Crystal; Symmetry; System; observed; Method; Remark; Result
Nb2Si3C5; P3m1; -; -; PBEsol; -; "density of electronic states g(E) within roughly 0.2 eV on either side of the Fermi level 0.388 states/eV per atom; polycrystalline shear modulus in the Voigt-Reuss-Hill approximation 97.35 GPa; VRH-averaged elastic modulus E 252.0 GPa; elastic modulus C11 384.6 GPa; elastic modulus C12 117.4 GPa; elastic modulus C13 111.9 GPa"
Ag2Cl6NaTl; R3; -; -; GW (G0W0 from r²SCAN); -; calculated energy band gap 2.5 eV
alpha-quartz SiO2; P3221; -; volume 12.54 Å³/atom (diffraction); PET-OMAD-S (machine-learned potential); -; volume 13 Å^3/atom
Pt3V2Zn; P4/mmm; -; -; PBEsol; -; E_f -0.6 eV/atom
CdSb2; Pna21; -; -; PBEsol; -; volume 35 Å^3/atom
Cs3CuF6; P-1; -; -; PBEsol; doubtful; m_e* 1.92 m₀
Mo4NbSi; Amm2; -; -; PET-OMat-S (machine-learned potential); -; E_f -0.1 eV/atom
Ge3PbSi3Sn; Pm; (001) plane strained biaxially by -1%; -; r²SCAN; -; volume 25 Å^3/atom
AuF2; Cmce; -; -; r²SCAN+D3(BJ); -; calculated energy band gap 0.0 eV
BaEu4Ca; P4/mmm; -; -; PBEsol; -; "a 3.884 Å; cell length c 16.44 Å; mass density 5.258 g/cm3; mean nearest-neighbour (NN) spacing 3.764 Å"
MgCd2HgS4; I-42m; +1% biaxial strain in the (001) plane; -; PBEsol+D3(BJ); -; calculated energy band gap 1.0 eV
Br6CdCsSc; P312; -; -; PET-MAD-S 1.6 (machine-learned potential); -; lowest Γ-point phonon frequency excluding acoustic modes (imaginary reported as negative) 32.24 cm-1
Au2AgZn; P4/mmm; at 4 GPa; -; PBEsol; without LO-TO splitting; highest Γ-point phonon frequency 191 cm-1
FeSc5Se6; P-31m; lattice parameters set to Sc5FeTe6 values; -; PBEsol+DMFT; -; "maximum long-time d-shell magnetic moment in the paramagnetic phase 2.882 μ_B; maximum instantaneous local moment of a d shell 2.926 μ_B"
BrHILa; R3m; external pressure of 1.5 GPa; -; SevenNet-l3i5+D3(BJ) (machine-learned potential); without LO-TO splitting; highest Γ-point phonon frequency 1063 cm-1
Li2LaAlO4; I-42m; -; -; PBEsol; -; static dielectric constant κ 14